1. Cu2MnGeSe3Te in Cm: HSE06 maximum site-projected spin moment 4.553 μ_B
2. VTe2 in P-6m2, +2% biaxial strain in the (0001) plane: rVV10 maximum site-projected spin moment 1.071 μ_B, energy relative to the unstrained structure 6.251 meV per atom, average in-plane stress (σ_xx + σ_yy)/2 (tensile > 0) 1.801 GPa
3. Ba2LaO6Ru in P-1, no. 2, at a pressure of 8 GPa: vdW-DF-cx (remark: not the ground state) maximum site-projected spin moment 1.825 μ_B; vs measured: Ba2LaO6Ru (P-1) at ambient pressure: ordered moment = 1.96 μB (powder, for Ru, neutron diffraction)
4. SrTiF5 in C2/c, at 4.5 GPa: r2SCAN+D3(BJ) maximum site-projected spin moment 0.743 μ_B